Q: What does B3LYP give for Au18Al17AsS36 in P-3m1?
A: The calculated band gap with spin-orbit coupling is 2.68 eV, the density is 5.88 g/cm³ and the energy above competing phases is 46 meV/atom.

Q: What does DD-RSH-CAM with spin-orbit coupling give for Li2Sr3CaY2Mg10N12 in P3m1?
A: The calculated band gap is 2.06 eV.

Task: estimate the DFT (r2SCAN) result for ScNi4As2(10-17) in R-3m (spin polarization neglected).
Answer: surface energy 1.29 J/m²

Q: What does DFT (r2SCAN) give for FePd2 in I4/mmm?
A: The shear modulus is 63 GPa and the Young's modulus is 169 GPa.

Q: What does DFT (r2SCAN) give for V2W in P-3m1 (remark: the magnetic order is undecided)?
A: The largest atomic moment is 0.18 μB, the magnetisation is 0.10 T, the size of the spin polarisation at Fermi level is 12 % and the lead of parallel spins over the best other order is 0.0 meV per magnetic atom.

Q: What does DFT (r2SCAN) give for Mg4Ta5C8 in Immm (remark: the magnetic order is undecided)?
A: The largest atomic moment is 0.03 μB, the magnetisation is 0.04 T and the size of the spin polarisation at Fermi level is 21 %.

Task: estimate the DFT (r2SCAN) result for ZrGeO3 in R-3.
Answer: bulk modulus 33 GPa

Q: What does DFT (r2SCAN) give for Mg4Zn5Ga4Sn2O18F2 in I-4?
A: The calculated least direct gap is 2.83 eV.

Q: What does DFT (r2SCAN) give for half-Heusler TiFeSb(100)?
A: The work function is 3.31 eV.

Task: estimate the DFT (r2SCAN) result for La2N2S in C2/c.
Answer: volume 19.1 Å³ per atom

Task: estimate the hybrid DFT (HSE06) result for MgZnTe2 in I-42d.
Answer: calculated band gap 2.79 eV

Q: What does r2SCAN+rVV10 give for Rb2Ga7Te in R-3m?
A: The formation energy is -0.35 eV per atom.

Task: estimate the DFT-PBEsol result for AlTi4N3 MAX phase.
Answer: shear modulus 161 GPa and Young's modulus 386 GPa
In experiments on it, the shear modulus is 127 GPa (polycrystal, under 1 vol% TiN) and the Young's modulus is 310 GPa (polycrystal, 295 K, ultrasonic pulse-echo).

Task: estimate the DFT (r2SCAN) result for Hf4SiN2 in Cmcm.
Answer: bulk modulus 201 GPa

Q: What does DFT (r2SCAN) give for CaNb2O6 in P21/c?
A: The net magnetic moment is 0.00 μB per atom.

Task: estimate the hybrid DFT (HSE06) result for Sr5LaV2O7N3 in P21.
Answer: calculated band gap 3.31 eV

Q: What does hybrid DFT (HSE06) give for KCdAs in P4/nmm?
A: The calculated least direct gap is 0.91 eV and the calculated band gap with spin-orbit coupling is 0.80 eV.

Q: What does r2SCAN+rVV10 give for CsAgTe in C2/m?
A: The calculated band gap is 1.17 eV.

Q: What does DFT (r2SCAN) give for Ni3N in Cmmm?
A: The bulk modulus is 216 GPa.

Task: estimate the DFT (r2SCAN) result for Li8Mg3Zn3S10(010) in Pmm2.
Answer: surface energy 0.61 J/m²

Q: What does hybrid DFT (HSE06) give for Te7O6F30 in P-1?
A: The calculated least direct gap is 4.78 eV.

Task: estimate the r2SCAN+rVV10 result for Mo3N5 in Cmcm.
Answer: net magnetic moment 0.00 μB per atom

Q: What does hybrid DFT (HSE06) give for K4Bi3SbO12 in P-1?
A: The calculated band gap is 2.80 eV.

Task: estimate the hybrid DFT (HSE06) result for AgAu2Sc6Ga3O15 in Cm.
Answer: calculated band gap 3.16 eV

Task: estimate the DFT (r2SCAN) result for SrCdB2O5 in C2/c.
Answer: density 4.69 g/cm³, energy above competing phases -13 meV/atom and cohesive energy 5.81 eV/atom

Q: What does DFT (r2SCAN) give for W17InAs2 in P4/nmm?
A: The elongation of the equilibrium shape is 1, the flatness of the equilibrium shape is 20.70, the share of the equilibrium shape on its main form of face is 91 %, the mean surface energy of the equilibrium shape is 0.35 J/m² and the sphericity of the equilibrium shape is 0.29.

Task: estimate the hybrid DFT (HSE06) result for Sr3Lu2Si3O12 in Ia-3d.
Answer: calculated least direct gap 5.21 eV

Task: estimate the DFT (r2SCAN) result for Li2SrGeS4 in I-42m.
Answer: density 2.98 g/cm³, energy above competing phases -40 meV/atom and cohesive energy 4.02 eV/atom
Experimentally, it has a density of 3.027 g/cm³ (tetragonal, calculated from X-ray cell).

Task: estimate the DFT (r2SCAN) result for CsRbCa2HfNb2O10 in P21/c.
Answer: density 5.49 g/cm³, energy above competing phases 2 meV/atom and cohesive energy 6.20 eV/atom

Task: estimate the DFT (r2SCAN) result for Sr2MgSb2 in Cmc21.
Answer: density 4.29 g/cm³ and cohesive energy 3.21 eV/atom

Q: What does DFT (r2SCAN) give for ZnAlPS in Cc?
A: The density is 3.23 g/cm³ and the cohesive energy is 3.70 eV/atom.

Q: What does DFT (r2SCAN) give for KVO2 in R-3m?
A: The volume is 12.3 Å³ per atom.